DFT results

Compound & Symmetry & Case & Functional & Remark & Result & experimental value \\
\hline
FrCs3Br4 & Cmmm & - & r2SCAN+D3(BJ)-ATM & - & atomic volume 48.7 Å³ per atom & - \\
Pb$_3$ZnSTe$_3$ & #160 & - & r2SCAN & doubtful: the gap is so narrow that the bands may be inverted & hole effective mass (harmonic mean over directions) 0.167 m_e & - \\
Zr3PdAl3Ge2 & P-62m & - & PBEsol & - & unit-cell edge length a 6.765 Å; cell parameter along the c axis 3.889 Å; mass density 6.531 g/cm3; mean distance to the closest neighbouring atom 2.650 Å & - \\
Hf$_2$PSe$_2$ & #166 & - & r2SCAN+D3(BJ)-ATM & - & ΔE$_f$ -1.51 eV/atom & - \\
CSe$_2$ & #64 & - & LDA & doubtful: it relaxed to a cell whose proportions differ from the given one's by over 8% & atomic volume 24.1 Å³ per atom & - \\
CuAlTe2 & I-42d & -2.4% biaxial strain in the (001) plane, other dimensions held & HSE06 & - & calculated energy gap 2.29 eV & unstrained CuAlTe2 (I-42d): band gap 2.06 eV \\
Zr$_3$Cu$_2$ & #139 & at 4 GPa & MACE-MPA-0 (machine-learned potential) & - & atomic volume 17.9 Å³ per atom & - \\
Sr$_2$V$_2$O$_7$ & #12 & - & HSE06+BSE & - & binding energy of the lowest zero-momentum exciton 2.497 eV; E$_X$ (lowest bright state) 3.067 eV & - \\
CdHg$_2$SeTe$_2$ & #156 & - & Stillinger-Weber (force field) & - & frequency of the lowest Γ-point optical mode (negative values denote imaginary frequencies) 36.66 cm^-1 & - \\
Ti$_3$MoN$_4$ & #187 & - & r2SCAN & - & phonon resistivity ρ$_{ph}$ perpendicular to c at room temperature 49.90 μΩ-cm; phonon-limited resistivity along the c axis at room temperature 47.70 μΩ-cm; electron-phonon coupling constant λ 0.499; electronic mean free path at room temperature 3.616 nm & - \\
WP$_2$ & #36 & - & HSE06 & - & average DOS within approximately ±0.2 eV of the Fermi level 0.139 states/eV per atom & - \\
LaAl$_3$ & #166 & - & LDA & - & average DOS within approximately ±0.4 eV of the Fermi level 0.534 states/eV per atom & - \\